Within r2SCAN+rVV10, trigonal elemental selenium ((0001) in-plane biaxial strain of +1%) is found to have an atomic volume of 27.2 Å3/atom. In the lab, unstrained Se (P3121) shows a volume of 26.10 Å³/atom (diffraction). trigonal InGa2Al3N6 (P31m) was studied in DFT (PBE), where its formation energy equals -0.83 eV atom⁻¹. monoclinic Ge2ZnO3 (C2/m) was studied in DFT (PBEsol), where its calculated energy gap equals 1.92 eV. A sheet of GaTe (+3% uniaxial strain in its plane, at right angles to a shortest lattice vector, other dimensions held) was studied in PBEsol+D3(BJ), where its calculated energy gap equals 1.47 eV. BiTaO2Se2 (P3m1) was studied in PBE+D3(BJ), where its formation energy equals -0.80 eV atom⁻¹. Within MACE-MPA-0 (machine-learned potential), tetragonal Sr2RuNbO6 (I4/m) ((001) in-plane biaxial strain of +1.5%) is found to have an atomic volume of 13.3 Å3/atom. monoclinic TaVS5 (Pm) (at p = 3 GPa) was studied in PET-MAD-S 1.6 (machine-learned potential), where its atomic volume equals 19.9 Å3/atom. Within PET-MAD-S 1.6 (machine-learned potential), PbZnS2 (R-3m) is found to have a modulus of rigidity (Hill average) of 22.52 GPa, a Hill-averaged Young's modulus of 61.40 GPa, a C11 of 101.3 GPa, a C12 of 64.98 GPa, a C13 of 52.38 GPa and a C33 of 132.3 GPa.